Computed values

## Ga2CS (R3m), +2% uniaxial strain along [0001]
GW (G0W0 from PBE) results
calculated band gap: 1.54 eV

## ordered Hf₀.₅Zr₀.₅O₂ (Pc), +1% biaxial strain in (001), no Poisson relaxation
GGA-PBE results
calculated band gap: 3.95 eV

## trigonal Se (P3221), -1% biaxial strain in the (11-20) plane
r2SCAN+D3(BJ) results
calculated band gap: 0.72 eV
measured: unstrained Se (P3121): band gap 1.74 eV

## Al8Se5S3 (Pm), +0.8% biaxial strain in the (001) plane
HSE06@PBE results
calculated band gap: 1.83 eV

## rock-salt TiN (Fm-3m), +3% biaxial strain in the (110) plane, other dimensions held
GGA-PBE results
calculated band gap: 0.00 eV
measured: unstrained TiN (rock-salt (B1), Fm-3m): band gap 0 eV (a metal, no gap)

## TaNbBi2 (Imm2)
GGA-PBE results
calculated band gap: 0.00 eV

## Pb3S2Te (Cmmm)
DFT-LDA results
calculated band gap: 0.00 eV

## SnSb (P6/mmm), at 6 GPa
PBEsol+D3(BJ)+SOC results
calculated band gap: 0.00 eV
measured: SnSb (alloy, R-3m) at ambient pressure: band gap 0 eV (metallic, no gap)

## lanthanum yttriate (P3m1)
GW (G0W0 from PBE) results
calculated band gap: 5.91 eV

## B12PbSi (P4/mmm)
HSE results
calculated band gap: 0.87 eV

## Au₃AgIn (P3m1), (0001) in-plane biaxial strain of +1%
GGA-PBE results
calculated band gap: 0.00 eV

## Cu₂GaAlO₄ (P2/m)
HSE results
calculated band gap: 3.00 eV
measured: CuAl0.5Ga0.5O2 (alloy, R-3m): band gap 2.84 eV (optical absorption)

## calcite-type indium(III) borate (R-3c)
HSE06@PBE results
calculated band gap: 4.70 eV
measured: band gap 5.3 eV (calcite type, powder)

## HfSe2, sheet, -1% biaxial strain in its plane
GGA-PBE results
calculated band gap: 0.91 eV

## tetragonal SiS2 (I-42d), +0.75% biaxial strain in the (001) plane
PBEsol0 results
calculated band gap: 4.46 eV

## RbInTe₂ (I4/mcm)
HSE06@PBE results
calculated band gap: 1.84 eV